Compound  Symmetry  Case  Method  Remark  Result  lab value
AgIn<sub>2</sub>SbTe<sub>2</sub>  #119  -  r2SCAN, harmonic  -  softest optical mode frequency at the Γ point (r2SCAN, negative for an unstable mode) 30 cm^-1; r2SCAN maximum zone-center phonon frequency without the nonanalytic correction 177 cm^-1; minimum r2SCAN phonon frequency at cell-doubling zone-boundary points (negative if imaginary) 24 cm^-1; maximum phonon energy ħω_max (r²SCAN) 187 cm^-1; mean phonon wavenumber at the r²SCAN level 105 cm^-1; edge wavenumber ratio ν<sub>high</sub>/ν<sub>low</sub> for the first gap in the r2SCAN lattice vibration spectrum (1 in the absence of a gap) 1.06  -
Gd<sub>3</sub>GaO<sub>6</sub>  #148  temperature: 300  r2SCAN  without scattering by spins  r2SCAN-BTE phonon thermal conductivity at 300 K, maximised over all directions 6.55 W/m·K; lattice contribution to the thermal conductivity at 300 K (directional average, single isotope per element, r2SCAN + BTE) 6.27 W/m·K; κ<sub>L</sub> along a at 300 K (BTE, r2SCAN) 6.55 W/m·K; κ<sub>lat</sub>,b (300 K, BTE, r2SCAN) 6.55 W/m·K; κ<sub>L</sub> along c at 300 K (r2SCAN-BTE) 5.62 W/m·K  Gd3GaO6 (Cmc21): thermal conductivity = 3.2 W/(m K) (polycrystal, 98% dense, 295 K, laser flash)
SiTeS  #2  temperature: 600, bands: hse06, carriers: holes, doping: 19  perturbation theory (r2SCAN)  -  high-frequency dielectric constant used as input to AMSET 4.9  -
Cr<sub>5</sub>Si  #65  (100) facet  r2SCAN  -  surface energy per unit area 2.2 J m⁻²  -